We ran PBE+D3 on CsInCl3 (space group I4/m) and found that its volume per atom is 32.2 Å3/atom.
When K2CrO4 (space group Pnma) is calculated with GGA-PBE, the volume per atom is 17.8 Å3/atom. As measured, it has a volume of 16.84 Å³/atom (diffraction).
We ran PBE+D3 on Cu3SbSe4 (space group I-42m) and found that its volume per atom is 22.4 Å3/atom. Experimentally, it has a volume of 22.59 Å³/atom (diffraction).
We ran HSE06+D3 on scheelite-type lead molybdate (remark: D3 may have made this false) and found that its volume per atom is 14.6 Å3/atom. Experiment gives it a volume of 14.88 Å³/atom (diffraction).
When sodium hydride (space group Fm-3m) is calculated with GGA-PBE, the volume per atom is 14.1 Å3/atom. Experiment gives it a volume of 14.53 Å³/atom (diffraction).
When pyrite-type platinum diantimonide (space group Pa-3) is calculated with r2SCANh, the volume per atom is 22.6 Å3/atom. In the lab, it shows a volume of 22.28 Å³/atom (diffraction).
We ran revPBE+D3 on RbPb2Cl5 (space group P21/c) and found that its volume per atom is 28.4 Å3/atom.
When neodymium hexaboride (space group Pm-3m) is calculated with GGA-PBE, the volume per atom is 10.1 Å3/atom. When it is measured, the volume is 10.05 Å³/atom (diffraction).
We ran MS2 on potassium trihydrogen selenite (space group Pbcn) and found that its volume per atom is 13.8 Å3/atom.
We ran r2SCANh on KIn(TeO3)2 (space group Pnma) and found that its volume per atom is 16.2 Å3/atom. Experiment gives it a volume of 16.01 Å³/atom (298 K, diffraction).
We ran SCAN on manganese tungstate (space group P2/c) and found that its volume per atom is 11.3 Å3/atom. When it is measured, the volume is 11.53 Å³/atom (diffraction).
We ran rVV10 on K2Zn(CN)4 (space group Fd-3m) and found that its volume per atom is 21.9 Å3/atom. In the lab, it shows a volume of 22.41 Å³/atom (diffraction).